Computed values

α-diplatinum silicide / r2SCAN / volume 15.4 Å³ per atom [observed: volume = 15.49 Å³/atom (diffraction)]
Mo$_{0.75}$Cr$_{0.25}$P$_4$ (C2/c), statistically disordered mixed crystal / r2SCAN / volume 16.0 Å³ per atom
La$_3$Ir$_{0.25}$Ta$_{0.75}$O$_7$ (Cmcm), statistically disordered mixed crystal / r2SCAN / volume 14.9 Å³ per atom
MgSi$_{0.5}$Ge$_{0.5}$P$_2$ (I$\bar{4}$2d), statistically disordered mixed crystal / r2SCAN / volume 21.4 Å³ per atom
Zr2CBi2 (R-3m) / r2SCAN+rVV10 / volume 22.6 Å³ per atom
V$_{1.5}$Nb$_{0.5}$GaC (P6$_3$/mmc), statistically disordered mixed crystal / r2SCAN / volume 12.5 Å³ per atom
In$_{0.933}$Ru$_{0.067}$Sb (F$\bar{4}$3m), statistically disordered mixed crystal / r2SCAN+rVV10 / volume 33.9 Å³ per atom
Ni$_{0.254}$Rh$_{0.746}$ (Fm$\bar{3}$m), statistically disordered mixed crystal / r2SCAN / volume 13.1 Å³ per atom